First-principles data

TiCo in Immm by DFT (PBEsol) → average volume per atom 12.8 Å^3/atom
YMn3AlGa3O12 in R-3, rhombohedral by DFT (PBEsol) (remark: not the ground state) → average volume per atom 9.7 Å^3/atom
Ca2RuIrSn4 in Pm, monoclinic by MACE-MPA-0 (machine-learned potential) → average volume per atom 22.7 Å^3/atom
ZrNb3Fe4P4 in Pm, monoclinic by MACE-MPA-0 (machine-learned potential) → average volume per atom 13.1 Å^3/atom
Na2AgAuPb2Se4 in P-1, triclinic by DFT (PBEsol) → average volume per atom 26.6 Å^3/atom
Hf3Ti3CuTe2 in P-62m, hexagonal by PET-OMAD-S (machine-learned potential) → average volume per atom 18.9 Å^3/atom
NbMoW2 in Imm2, orthorhombic by MACE-MPA-0 (machine-learned potential) → average volume per atom 16.4 Å^3/atom
MnWPtNi in Pmmm, orthorhombic by PET-OMat-S (machine-learned potential) → average volume per atom 13.4 Å^3/atom
CsCu5Se3 in Pmma by DFT (r2SCAN) → average volume per atom 20.6 Å^3/atom; vs measured: volume = 20.49 Å³/atom (300 K, diffraction)
CuSn4 in P4/nbm by DFT (PBEsol) → average volume per atom 23.3 Å^3/atom
Zn2ScAs2 in P-3m1, trigonal by DFT (r2SCAN) → average volume per atom 18.9 Å^3/atom
RuCu8 in C2/m, monoclinic by MACE-MPA-0 (machine-learned potential) → average volume per atom 12.3 Å^3/atom
TiS in P63/mmc by DFT (PBEsol) → average volume per atom 14.3 Å^3/atom; vs measured: volume = 15.18 Å³/atom (diffraction)
ZnAlAsSe in R3m by hybrid DFT (HSE06) → average volume per atom 22.9 Å^3/atom
Nb5Pd4Au in P4/mmm, tetragonal by PET-MAD-S 1.6 (machine-learned potential) → average volume per atom 16.3 Å^3/atom
BaIn3Bi in I4mm, tetragonal by DFT (PBEsol) → average volume per atom 31.9 Å^3/atom
Fe6In2B in P-62m, hexagonal by DFT (LDA) → average volume per atom 12.3 Å^3/atom
Fe3Co8Ni2 in C2/m, monoclinic by EAM (force field) → average volume per atom 11.2 Å^3/atom
Ba4Mg4Bi2SbAsH4 in Pm, monoclinic by WC → average volume per atom 24.6 Å^3/atom
Cu2HgGeTe4 in Pmn21, orthorhombic by PET-OMAD-S+D3(BJ) (machine-learned potential) → average volume per atom 27.1 Å^3/atom
La2Ni2O5 in P42/m, tetragonal by hybrid DFT (HSE06) → average volume per atom 13.1 Å^3/atom
Ge4S2SeTe in P21/m, monoclinic by DFT (PBEsol) → average volume per atom 21.6 Å^3/atom
SrIn2P2 in C2/m, monoclinic by PET-MAD-S 1.6 (machine-learned potential) → average volume per atom 26.4 Å^3/atom; vs measured: SrIn2P2 (P63/mmc): volume = 25.86 Å³/atom (90 K, diffraction)
BeHg3Te4 in Amm2, orthorhombic by PET-OMat-S (machine-learned potential) → average volume per atom 33.0 Å^3/atom